Calculated properties

Hf₄ZnN₂ (space group P2₁/m), neutral point defect Hᵢ, relative to the pure elements, supercell of 28 atoms by DFT (r2SCAN) => defect formation energy -0.6 eV
β-copper(I) iodide (space group P3̄m1) by r2SCAN+D3(BJ) => lattice parameter along the a axis 4.097 Å, lattice constant c 7.199 Å [expt.: CuI (P-3m1): a = 4.15 Å (nanostructure, high-resolution TEM and selected-area electron diffraction)]
RhNiAuIn (space group F4̄3m), point defect Cd_Au, 1/8 substitution by vdW-DF3-opt1 (remark: doubtful: it includes the strain energy of another functional's geometry) => substitutional energy -0.3 eV
kesterite Cu2ZnSnSe4 (space group I-4) by DFT (r2SCAN) => lattice parameter along the a axis 5.704 Å, lattice constant c 11.37 Å [expt.: a = 5.681 Å (tetragonal)]
ordered WVS₃.₅Se₀.₅ (space group P3m1), point defect Cl_S (site 6 of 7), 1/21 substitution by PBEsol+DMFT => maximum long-time d-shell magnetic moment in the paramagnetic phase 0.595 μB, largest instantaneous d-shell magnetic moment 1.902 μB
CaLaCo4P4 (space group P4/mmm), (101) surface, 7.1 Å film by DFT (PBEsol) => surface energy 1.3 J/m2
Y4Ru2Ag (space group R-3m) by PET-OMat-S (machine-learned potential) => lowest zone-centre optic mode frequency (negative when imaginary) 85.28 cm-1
LiSnBr₃ (space group Cmc2₁), isolated sheet, 2-layer-thick film by vdW-DF2 => ionization potential (IP) 7.1 eV
ordered TiW₀.₅Mo₀.₅Te₄ (space group P6̄m2), point defect Cr_W, 1/4 substitution by MS-PBEl => D(E) averaged from about 0.4 eV below to about 0.4 eV above E_F 0.351 states/eV per atom, spin polarization ratio near the Fermi energy -3.89 %, net μ_spin per cell 0.123 μB, largest local spin magnetic moment μ_spin 2.397 μB
In4Ga4P3As5 (space group P3m1) by DFT (PBEsol) => theoretical energy gap between occupied and unoccupied states 0.000 eV
Ba6RhPd2Au (space group R3), neutral Pd interstitial, 30-atom cell, from the pure elements by r2SCAN+SOC (remark: doubtful: it includes the strain energy of another functional's geometry) => defect formation energy -0.8 eV
ordered Cd₀.₄Hg₀.₂Zn₀.₄S (space group Cm), neutral point defect v_Zn (site 2 of 2), relative to the pure elements, supercell of 30 atoms by PET-OMat-S (machine-learned potential) => defect formation energy 4.0 eV
BaPd₂Sn₂ (100) surface (space group P4/nmm), 7.1-Å-thick slab by hybrid DFT (HSE06) => work function 3.5 eV
Ti6MoCu (space group I4/mmm), (100) surface, 6.4 Å film by SOGGA (remark: doubtful: it includes the strain energy of another functional's geometry) => surface energy 2.1 J/m2
ScBiO₃ (space group R3̄), neutral point defect v_Bi, 30-atom supercell by LAK (remark: doubtful) => net μ_spin per cell 1 μB
ZrTi₂C₃ (space group I4/mmm) by hybrid DFT (HSE06) => D(E) averaged from about 0.4 eV below to about 0.4 eV above E_F 0.101 states/eV per atom